PET-OMat-S (machine-learned potential) run on Pb2TeSe(110) (Pmc2_1, #26), 16.1 Å slab finished: specific surface energy = 0.1 J/m²
rev-vdW-DF2 run on Hf2Ta2TiSe10 (P3m1, #156), neutral missing selenium atom (site 9 of 10), 45-atom host supercell, chemical potentials taken from the elemental phases (remark: doubtful: it includes the strain energy of another functional's geometry) finished: formation enthalpy = 2.8 eV
DFT (LDA) run on MgSnSTe(11-20) (R3m, #160), 10.1 Å slab finished: avg. NN distance rNN = 2.586 Å, vertical distance between the film's topmost and bottommost nuclei = 9.212 Å, shortest nearest-neighbor distance = 2.433 Å
DFT-PBE run on Ni3Sn2 (Pnma, #62) finished: lattice constant a = 7.169 Å, unit cell dimension b = 5.227 Å, unit-cell parameter c = 8.203 Å, theoretical density = 8.936 g/cm³, avg. NN distance rNN = 2.549 Å, shortest nearest-neighbor distance = 2.509 Å [experimental value: a = 7.121, b = 5.193, c = 8.145 Å (powder XRD, on the paper's own axes)]
DFT-PBE run on ScTiN2 (Pmmn, #59) finished: lattice constant a = 3.081 Å, unit cell dimension b = 4.380 Å, unit-cell parameter c = 6.200 Å
DFT-PBE run on face-centered cubic Ru finished: bulk modulus K = 308 GPa [experimental value: Ru (P63/mmc): bulk modulus = 320.8 GPa (300 K)]
DFT-PBEsol run on Co2PtPdSi4 (Pm, #6), cobalt-site zinc (next to 2 Co, 2 Pt and 6 Si), 1 in every 8 substituted finished: substitutional energy = 2.1 eV
DFT-PBEsol run on TiCu6Al (Pmm2, #25), neutral copper antisite on the aluminum site, 32 atoms/cell finished: mean outward displacement of first-shell atoms from the defect site = -0.015 Å, largest host-atom relaxation distance = 0.026 Å
DFT (LDA) run on SnSiGe2(11-20) (P3m1, #156), slab thickness 8.2 Å, H-passivated finished: IP = 4.5 eV
rev-vdW-DF2 run on PtPdSe3S (P2_1, #4) finished: calculated largest spacing between adjacent energy levels near the Fermi level = 0.407 eV, calculated energy of the lowest unoccupied state relative to the highest occupied state = 0.407 eV
DFT-PBEsol run on HfVSi(100) (P4/nmm, #129), 7.2 Å slab finished: E_vac − EF = 4.2 eV
PBE+D3(BJ) run on 2H-SnS2, nanosheet, 2L finished: electron affinity (EA) = 5.2 eV [experimental value: SnS2 (P-3m1): electron affinity = 4.16 eV (single crystal, 300 K, slight surface contamination, possible band bending, XPS and IPES)]
rVV10 run on MnNiCl2Br2 (C2/m, #12), nanosheet, 1L nanosheet finished: magnetization M = 1.2 Bohr magnetons per atom
DFT-PBE run on InB3N4 (P-43m, #215) finished: average electron effective mass = 0.91 m0
DFT-PBEsol run on face-centered cubic Ag(111), 16.4 Å slab finished: calculated energy band gap = 0.0 eV [experimental value: bulk Ag (Fm-3m): band gap = 0 eV (a metal, no gap)]
r2SCAN+D3(BJ) run on InGa3Se4 (Cm, #8) finished: calculated energy band gap = 1.2 eV